{"formula": "rhombohedral Cd4Zn3S6Se", "sg": "R3m, rhombohedral", "xc": "DFT-r2SCAN", "volume [Å³/atom]": 23.2}
{"formula": "tetragonal PtSe", "sg": "P42/mmc, tetragonal", "xc": "DFT-HSE06", "volume [Å³/atom]": 21.6}
{"formula": "tetragonal Al2NP", "sg": "P-4m2, tetragonal", "case": "uniaxial [100] strain of -0.8%", "xc": "PET-OMAD-S (machine-learned potential)", "volume [Å³/atom]": 14.7}
{"formula": "BSe", "sg": "R-3m", "case": "at 1.5 GPa", "xc": "PET-OMAD-S+D3(BJ) (machine-learned potential)", "volume [Å³/atom]": 14.7}
{"formula": "rutile tin dioxide", "xc": "PET-OMAD-S (machine-learned potential)", "volume [Å³/atom]": 12.2, "experiment": "volume 11.92 Å³/atom (diffraction)"}
{"formula": "tetragonal V4NbGe4", "sg": "I4/m, tetragonal", "xc": "r²SCAN+SOC", "volume [Å³/atom]": 15.3}
{"formula": "trigonal InAl3Sb4", "sg": "P3m1, trigonal", "case": "biaxial ε∥ = +2%, (11-20) plane", "xc": "PBE0", "volume [Å³/atom]": 31.5}
{"formula": "triclinic AlPTe3Se", "sg": "P1, triclinic", "xc": "r²SCAN+D3(BJ)-ATM", "volume [Å³/atom]": 31.1}